Simulation summary

Compound; Symmetry; Case; Theory; Remark; Result; lab value
rock-salt ZrN; Fm-3m; -; MACE-MPA-0 (machine-learned potential); -; average volume per atom 12.2 A^3/atom; volume 11.99 Å³/atom (diffraction)
NbWS3Te; P3m1, trigonal; (2,2) superlattice; rev-vdW-DF2; -; calculated band gap 0.00 eV; -
PtPdGeSi; Pm, monoclinic; -; MACE-MPA-0 (machine-learned potential); -; average volume per atom 15.8 A^3/atom; -
gallium selenide; -; two-dimensional (2D) nanosheet; PBE+D3(BJ); -; "cell parameter a 3.770 Å; mean nearest-neighbour (NN) spacing 2.461 Å; thickness t measured between outermost atomic centres 4.809 Å"; -
GST124; -; two-dimensional (2D) nanosheet; rev-vdW-DF2; doubtful; EA 4.38 eV; -
cadmium iodide; -; two-dimensional (2D) nanosheet, 180°-twisted bilayer with I directly above non-interfacial I; LDA; -; EA 3.99 eV; -
Al2B2N2AsP; P-6m2; 3 + 3 superlattice; PET-OMat-S+D3(BJ) (machine-learned potential); -; average volume per atom 14.2 A^3/atom; -
Sb2SeTe2; -; two-dimensional (2D) nanosheet, parallel-stacked bilayer, Te on top of Te; LDA; doubtful; VBM depth below vacuum 5.34 eV; -